First-principles data

| formula | space group | system | observed | functional | remark | result |
|---|---|---|---|---|---|---|
| ZnSiN2 | P3m1, trigonal | pressurized to 12 GPa | - | PBEsol on HSE06 bands + spin-orbit coupling | - | electron mobility at 300 K (mean over directions) 386.3 cm²/(V s); electron mobility at 300 K (in the basal plane) 407.5 cm²/(V s); electron mobility at 300 K (along c) 343.9 cm²/(V s); hole mobility at 300 K (mean over directions) 34.26 cm²/(V s); hole mobility at 300 K (in the basal plane) 44.15 cm²/(V s); hole mobility at 300 K (along c) 14.46 cm²/(V s) |
| YSc2InN4 | Pmm2, orthorhombic | under biaxial strain of +1% in the (010) plane | - | PBEsol on HSE06 bands + spin-orbit coupling | - | electron mobility at 300 K (mean over directions) 317.9 cm²/(V s); electron mobility at 300 K (in the strained plane, on average) 417.7 cm²/(V s); electron mobility at 300 K (normal to the strained plane) 118.4 cm²/(V s); hole mobility at 300 K (mean over directions) 115.6 cm²/(V s); hole mobility at 300 K (in the strained plane, on average) 49.80 cm²/(V s); hole mobility at 300 K (normal to the strained plane) 247.3 cm²/(V s) |
| zinc-blende BeS | - | - | - | PBEsol on HSE06 bands + spin-orbit coupling | - | electron mobility at 300 K (mean over directions) 508.4 cm²/(V s); electron mobility at 300 K (in the strained plane, on average) 508.4 cm²/(V s); electron mobility at 300 K (normal to the strained plane) 508.4 cm²/(V s); hole mobility at 300 K (mean over directions) 136.7 cm²/(V s); hole mobility at 300 K (in the strained plane, on average) 136.7 cm²/(V s); hole mobility at 300 K (normal to the strained plane) 136.7 cm²/(V s) |
| Zn3SSe2 | P3m1, trigonal | - | - | PBEsol on HSE06 bands + spin-orbit coupling | - | electron mobility at 300 K (mean over directions) 579.2 cm²/(V s); electron mobility at 300 K (in the basal plane) 579.1 cm²/(V s); electron mobility at 300 K (along c) 579.6 cm²/(V s); hole mobility at 300 K (mean over directions) 75.91 cm²/(V s); hole mobility at 300 K (in the basal plane) 101.9 cm²/(V s); hole mobility at 300 K (along c) 23.94 cm²/(V s) |
| CsGeP | P3m1, trigonal | - | - | PBEsol on HSE06 bands + spin-orbit coupling | - | electron mobility at 300 K (mean over directions) 406.0 cm²/(V s); electron mobility at 300 K (in the basal plane) 474.6 cm²/(V s); electron mobility at 300 K (along c) 268.8 cm²/(V s); hole mobility at 300 K (mean over directions) 153.2 cm²/(V s); hole mobility at 300 K (in the basal plane) 104.4 cm²/(V s); hole mobility at 300 K (along c) 250.7 cm²/(V s) |
| TiAuAl | F-43m, cubic | - | - | PBEsol on HSE06 bands + spin-orbit coupling | - | electron mobility at 300 K (mean over directions) 235.8 cm²/(V s) |
| Al3AsSb2 | I-4m2, tetragonal | under biaxial strain of -3.6% in the (001) plane | - | PBEsol on HSE06 bands + spin-orbit coupling | - | electron mobility at 300 K (mean over directions) 429.6 cm²/(V s); electron mobility at 300 K (in the strained plane, on average) 357.4 cm²/(V s); electron mobility at 300 K (normal to the strained plane) 573.9 cm²/(V s); hole mobility at 300 K (mean over directions) 1328 cm²/(V s); hole mobility at 300 K (in the strained plane, on average) 1573 cm²/(V s); hole mobility at 300 K (normal to the strained plane) 837.5 cm²/(V s) |
| Sc3InN4 | Cmmm, orthorhombic | under biaxial strain of +4.5% in the (001) plane | - | PBEsol on HSE06 bands + spin-orbit coupling | doubtful | electron mobility at 300 K (mean over directions) 247.3 cm²/(V s); electron mobility at 300 K (in the strained plane, on average) 198.9 cm²/(V s); electron mobility at 300 K (normal to the strained plane) 344.2 cm²/(V s); hole mobility at 300 K (mean over directions) 145.9 cm²/(V s); hole mobility at 300 K (in the strained plane, on average) 73.44 cm²/(V s); hole mobility at 300 K (normal to the strained plane) 290.9 cm²/(V s) |
| LiZnP | F-43m, cubic | under biaxial strain of -2% in the (111) plane | unstrained LiZnP (F-43m): electron mobility = 5.7 cm²/(V s), hole mobility = 25 cm²/(V s) (295 K, Hall mobility, van der Pauw Hall effect) | PBEsol on HSE06 bands + spin-orbit coupling | - | electron mobility at 300 K (mean over directions) 262.9 cm²/(V s); electron mobility at 300 K (in the strained plane, on average) 264.1 cm²/(V s); electron mobility at 300 K (normal to the strained plane) 260.4 cm²/(V s); hole mobility at 300 K (mean over directions) 182.1 cm²/(V s); hole mobility at 300 K (in the strained plane, on average) 231.4 cm²/(V s); hole mobility at 300 K (normal to the strained plane) 83.64 cm²/(V s) |
| CsScSe2 | P-3m1 | - | - | PBEsol on HSE06 bands + spin-orbit coupling | - | electron mobility at 300 K (mean over directions) 30.72 cm²/(V s); electron mobility at 300 K (in the basal plane) 33.64 cm²/(V s); electron mobility at 300 K (along c) 24.89 cm²/(V s); hole mobility at 300 K (mean over directions) 34.66 cm²/(V s); hole mobility at 300 K (in the basal plane) 48.27 cm²/(V s); hole mobility at 300 K (along c) 7.424 cm²/(V s) |
| K2Ca2BiAs | P4mm, tetragonal | - | - | PBEsol on HSE06 bands + spin-orbit coupling | - | electron mobility at 300 K (mean over directions) 145.6 cm²/(V s); electron mobility at 300 K (in the basal plane) 153.6 cm²/(V s); electron mobility at 300 K (along c) 129.6 cm²/(V s) |
| GaAl2P3 | P3m1 | at 2 GPa | - | PBEsol on HSE06 bands + spin-orbit coupling | - | electron mobility at 300 K (mean over directions) 473.5 cm²/(V s); electron mobility at 300 K (in the basal plane) 471.1 cm²/(V s); electron mobility at 300 K (along c) 478.4 cm²/(V s); hole mobility at 300 K (mean over directions) 141.2 cm²/(V s); hole mobility at 300 K (in the basal plane) 167.1 cm²/(V s); hole mobility at 300 K (along c) 89.29 cm²/(V s) |